{"formula": "monoclinic YGeO3", "sg": "No. 12", "xc": "r²SCAN", "total magnetic moment per atom [μB/atom]": 0.00}
{"formula": "AgNbO2(O2)", "sg": "Pc", "xc": "r²SCAN", "total magnetic moment per atom [μB/atom]": 0.00}
{"formula": "hexagonal nickel monoboride", "sg": "No. 194", "xc": "r²SCAN", "formation enthalpy [eV per atom]": -0.02, "observed": "NiB (Cmcm): formation enthalpy -46 kJ/mol (quoted from thermochemical reference data)"}
{"formula": "Ti2Ni4P3", "sg": "P-62m", "xc": "r2SCAN+rVV10", "formation enthalpy [eV per atom]": -0.95}
{"formula": "monoclinic Sc3InSe4", "sg": "No. 6", "xc": "r2SCAN+rVV10", "average volume per atom [Å^3/atom]": 24.1}
{"formula": "monoclinic FeZnGaGe", "sg": "No. 14", "xc": "r²SCAN", "formation enthalpy [eV per atom]": 0.02}
{"formula": "orthorhombic manganese(II) pyrovanadate", "sg": "No. 43", "xc": "r2SCAN+U", "remark": "the magnetic order is undecided", "maximum on-site magnetic moment [μ_B]": 4.06, "μ_0M [T]": 0.80, "lowest energy among non-FM spin configurations, referenced to FM [meV per magnetic atom]": 0.0, "observed": "Mn2V2O7 (alpha, triclinic, P-1): ordered moment 5.19 μB (single crystal, for Mn, 4 K, single-crystal neutron diffraction refinement)"}
{"formula": "Na2In3Bi3", "sg": "P3m1", "case": "temperature: melting, phases: both", "xc": "ab initio molecular dynamics (r2SCAN, at a learned potential's melting point)", "mean atomic volume of the crystal at the computed melting point from first-principles molecular dynamics [Å^3/atom]": 33.94}
{"formula": "BaCoInO4", "sg": "P1", "xc": "r2SCAN+U", "total magnetic moment per atom [μB/atom]": 0.00}
{"formula": "monoclinic FeHfZrS5", "sg": "No. 7", "xc": "r2SCAN+rVV10", "total magnetic moment per atom [μB/atom]": 0.00}
{"formula": "orthorhombic TiW2O6", "sg": "No. 31", "xc": "r2SCAN+U", "maximum on-site magnetic moment [μ_B]": 0.87, "μ_0M [T]": 0.00, "lowest energy among non-FM spin configurations, referenced to FM [meV per magnetic atom]": -44}
{"formula": "triclinic La12Cu5Si3BSe12S16", "sg": "No. 1", "xc": "rev-vdW-DF2", "total magnetic moment per atom [μB/atom]": 0.00}
{"formula": "Ba3Mo2O7", "sg": "I4/mmm", "xc": "r2SCAN+U", "mass density [g/cm³]": 6.58, "formation energy ΔE_cp relative to the most competing phases [meV atom⁻¹]": -9}
{"formula": "α-aluminum trifluoride", "xc": "HSE06", "calculated smallest direct gap [eV]": 10.52, "observed": "band gap 11.0 eV (approximate value)"}
{"formula": "monoclinic germanium oxide", "sg": "No. 14", "xc": "HSE06", "elastic modulus E at the HSE06 level [GPa]": 381, "HSE06 shear modulus G [GPa]": 152, "modulus of volume elasticity [GPa]": 259, "observed": "GeO2 (amorphous): shear modulus 18 GPa; GeO2 (amorphous, vitreous): Young's modulus 43.3 GPa (298 K); GeO2 (rutile type, P42/mnm): bulk modulus 265 GPa (K' fixed at 4, high-pressure X-ray diffraction)"}
{"formula": "cubic SrYO2", "sg": "No. 227", "xc": "r²SCAN", "mass density [g/cm³]": 5.70, "formation energy ΔE_cp relative to the most competing phases [meV atom⁻¹]": 184, "cohesive energy per atom [eV per atom]": 5.89, "total density of states (TDOS) at E_F [per eV per atom]": 0.28}
{"formula": "triclinic Ge5C2F2", "sg": "No. 2", "xc": "r2SCAN+rVV10", "mass density [g/cm³]": 4.45, "formation energy ΔE_cp relative to the most competing phases [meV atom⁻¹]": 74, "cohesive energy per atom [eV per atom]": 4.83, "total density of states (TDOS) at E_F [per eV per atom]": 0.01}
{"formula": "TiMn2 Laves phase", "xc": "PBEsol+DMFT at 600 K with a fixed double counting", "magnetic-ion contribution to the states at the poorer edge of the DMFT gap (0 if there is no gap or a wide band sets it) [%]": 0.00}
{"formula": "Zr3Ta3OsSi2", "sg": "P-62m", "xc": "r²SCAN", "total magnetic moment per atom [μB/atom]": 0.00}
{"formula": "cubic CsTlMnCl6", "sg": "No. 216", "xc": "HSEsol", "formation enthalpy [eV per atom]": -1.33}
{"formula": "trigonal lithium molybdenum selenide", "sg": "No. 147", "xc": "r2SCAN+rVV10", "shear modulus G [GPa]": 18, "Young's modulus (Y) [GPa]": 47}
{"formula": "CaYCuO3", "sg": "Pbcm", "xc": "r²SCAN", "total magnetic moment per atom [μB/atom]": 0.00}
{"formula": "monoclinic selenium disulphide", "sg": "No. 5", "xc": "r2SCAN+rVV10", "formation enthalpy [eV per atom]": 0.05}
{"formula": "orthorhombic Cr2Si", "sg": "No. 63", "xc": "r²SCAN", "calculated band-gap energy [eV]": 0.00}